First-principles data

La₅Ru₂ (space group C2/c, monoclinic); r2SCAN; calculated band gap 0.00 eV
CaMgPb (space group Pnma, orthorhombic); r2SCAN+rVV10; formation energy -0.57 eV per atom
GeMo₄S₈ (space group F4̄3m, cubic); r2SCAN+rVV10; net magnetic moment 0.00 μB per atom
Se₃Th₂ (space group Pnma, orthorhombic), (100) surface plane; r2SCAN; surface energy 0.78 J/m²
Ba₄Ir₃O₁₀ (space group Cmce, orthorhombic); r2SCAN; volume 14.9 Å³ per atom [lab value: volume 14.98 Å³/atom (diffraction)]
orthorhombic perovskite GaGdO₃, (120) surface plane; r2SCAN; surface energy 1.48 J/m²
Re2B3 (space group P63/mmc); r2SCAN; formation energy -0.41 eV per atom
Mg₂₄Te₃₂TiZn₇ (space group P4̄3m, cubic); r2SCAN+rVV10; formation energy -0.89 eV per atom
Cu₂GeSSe₂ (space group Cc, monoclinic), (010) surface plane; r2SCAN; surface energy 0.41 J/m²
AsSeTe (space group C2/m, monoclinic), (111) surface plane; r2SCAN+rVV10; surface energy 0.26 J/m²
PdSe₃Sn (space group C2/m, monoclinic), (401̄) surface plane; r2SCAN+rVV10; surface energy 0.19 J/m²
AlCo₂Sc₂ (space group Immm, orthorhombic); r2SCAN; volume 15.8 Å³ per atom
CuGe₂₄P₆Si₃₂Ta (space group P1, triclinic); r2SCAN; net magnetic moment 0.00 μB per atom
Dy2Co2In (space group Cmmm); r2SCAN (remark: 4f moments left out); largest atomic moment 1.52 μB; magnetisation 0.00 T; size of the spin polarisation at Fermi level 0.00 %; lead of parallel spins over the best other order -29 meV per magnetic atom
Al₃Zr₅ (space group I4/mcm, tetragonal), (001) surface plane; r2SCAN; work function 3.74 eV [lab value: Al3Zr5 (phase not stated): work function 3 eV (1550 K, approximate)]
Be₂FeO₁₀Si₂Y₂ (space group P2₁/c, monoclinic); r2SCAN (remark: the magnetic order is undecided); largest atomic moment 3.34 μB; magnetisation 0.26 T; lead of parallel spins over the best other order -1 meV per magnetic atom
FeLi₂O₄Sc (space group Imma, orthorhombic); r2SCAN+U; largest atomic moment 4.00 μB; magnetisation 0.00 T; lead of parallel spins over the best other order -6 meV per magnetic atom
Cs2BaCl4 (space group I-42d); r2SCAN+rVV10; density 3.86 g/cm³; energy above competing phases 31 meV/atom; cohesive energy 3.90 eV/atom [lab value: Cs2BaCl4 (I-43d): density 3.75 g/cm³ (Eu-doped)]
Co₆Ga₁₉ (space group C2/m, monoclinic); r2SCAN; net magnetic moment 0.00 μB per atom
ordered Mg₀.₅Hg₀.₅Te (space group R3m, rhombohedral); HSE06+D3; calculated least direct gap 1.15 eV; calculated band gap with spin-orbit coupling 0.86 eV; density 6.10 g/cm³; energy above competing phases 44 meV/atom
Cu₃Te₂ (space group P4mm, tetragonal); r2SCAN; density 7.55 g/cm³; energy above competing phases 39 meV/atom; cohesive energy 3.29 eV/atom; states at Fermi level 0.37 per eV per atom
HgWO4 (space group C2/c), (111) surface; r2SCAN+rVV10; semilocal electron affinity 4.95 eV; semilocal ionisation energy 7.55 eV
HfLiNO (space group I4₁md, tetragonal); HSE06; calculated least direct gap 4.19 eV; calculated band gap with spin-orbit coupling 3.75 eV
cubic O₃Y₂ (space group Ia3̄, cubic); r2SCAN+rVV10; shear modulus 66 GPa; Young's modulus 173 GPa [lab value: shear modulus 65 GPa, Young's modulus 173 GPa (polycrystal, 293 K)]
Ca₇O₂Sn₃ (space group Cmmm, orthorhombic); r2SCAN; density 3.94 g/cm³; energy above competing phases 90 meV/atom; cohesive energy 4.04 eV/atom; states at Fermi level 0.34 per eV per atom
Ho₂PSe (space group Pmmn, orthorhombic); r2SCAN; volume 22.8 Å³ per atom
delafossite CuGaO₂ (space group R3̄m, rhombohedral); r2SCAN, without spin-orbit coupling, over all directions; mean electron effective mass 0.51 electron masses
F₆InLiZn (space group P321, trigonal); r2SCAN+rVV10; formation energy -2.84 eV per atom
Cu₃MnNi₄O₄₈V₁₆ (space group C2, monoclinic); HSE06; formation energy -2.16 eV per atom
Co₃FeNi₃ (space group P6₃/m, hexagonal), (0001) surface plane; r2SCAN (remark: on (0001), O next to Co and Fe, H to Co and Ni); barrier to splitting adsorbed H2O in r2SCAN 0.81 eV; barrier to splitting gaseous H2O in r2SCAN 0.32 eV; transition-state energy for splitting H2O in r2SCAN 0.317 eV
SrGa2O4 (space group P21/c); r2SCAN; depth of the self-trapped hole's level 2.88 eV; hole self-trapping energy 1.203 eV
antiperovskite CSnY₃; r2SCAN+rVV10; calculated band gap 0.00 eV